Calculated properties

1. calcium gold gallium germanide (Ca2Au3GaGe4) (P-4m2): r2SCAN volume 20.3 Å3/atom
2. vanadium gallium germanide (V9GaGe2) (Pmmm): r2SCAN volume 13.4 Å3/atom
3. Na2Ni(CO3)(PO4) (P1): r²SCAN+U volume 11.9 Å3/atom
4. Cs2PuCl6 (P-3m1): r²SCAN+rVV10 volume 31.4 Å3/atom [lab value: volume 32.26 Å³/atom (diffraction)]
5. RhPtGa3 intermetallic (Immm): r2SCAN volume 15.7 Å3/atom
6. Sc4Pd3Cu intermetallic (P4/mmm): r2SCAN volume 17.6 Å3/atom
7. Mg3Pd2Cu intermetallic (Cmmm): r2SCAN volume 15.6 Å3/atom
8. Y5Bi2 (C2/c): r²SCAN+rVV10 volume 30.9 Å3/atom
9. C10H10BiBr5N2 (P-1): r²SCAN+rVV10 volume 14.8 Å3/atom
10. KNiNp2S4 (Cmcm): r2SCAN volume 23.2 Å3/atom
11. ThHBr2 (R3m): r²SCAN+rVV10 volume 24.3 Å3/atom
12. InP (P42/mnm): r²SCAN+rVV10 volume 26.8 Å3/atom [lab value: InP (F-43m): volume 25.27 Å³/atom (diffraction)]
13. RaHf(PO4)2 (C2/m): r2SCAN volume 15.5 Å3/atom
14. lanthanum rhodium silver carbide (La2RhAgC) (P4/mmm): r2SCAN volume 22.4 Å3/atom
15. lanthanum platinum germanide (La3PtGe2) (Pnma): r2SCAN volume 27.5 Å3/atom
16. cesium lithium tin oxide (CsLiSnO3) (P2_1/m): r2SCAN volume 15.8 Å3/atom
17. CaLa2Cu9 intermetallic (R-3m): r2SCAN volume 16.4 Å3/atom
18. Pd3Au3InAl2 intermetallic (P-62m): r2SCAN volume 16.4 Å3/atom
19. SbBr11 (P-1): r²SCAN+rVV10 volume 33.2 Å3/atom
20. WPd5Ag2 (I4/mmm): r2SCAN volume 15.5 Å3/atom
21. Nb2AuSn intermetallic (I4/mmm): r2SCAN volume 18.3 Å3/atom
22. Sc(OH)2Cl (P21/m): r²SCAN+rVV10 volume 10.3 Å3/atom
23. PdCu2Zn5 (I4/mmm): r2SCAN volume 13.2 Å3/atom
24. Ca4GeSb (P4/mmm): r2SCAN volume 32.1 Å3/atom
25. zirconium gallium germanide (Zr4GaGe3) (Pm): r2SCAN volume 18.9 Å3/atom
26. calcium bismuth oxide (CaBiO3) (P2_1/c): r2SCAN volume 14.4 Å3/atom
27. CuCd(AsO4)(OH) (Pnma): r²SCAN+U volume 11.0 Å3/atom
28. ordered Cs1.5K0.5O3 (R-3c): r2SCAN volume 21.8 Å3/atom
29. Ta4Rh5Zn (P4/mmm): r2SCAN volume 15.2 Å3/atom
30. rhodium zinc silicide (Rh4ZnSi2) (P4/mmm): r2SCAN volume 13.5 Å3/atom
31. bismuth titanium tantalum oxide (Bi3TiTaO9) (P2_1): r2SCAN volume 13.3 Å3/atom
32. ordered HfGa0.5Al0.5 (Amm2): r2SCAN volume 18.5 Å3/atom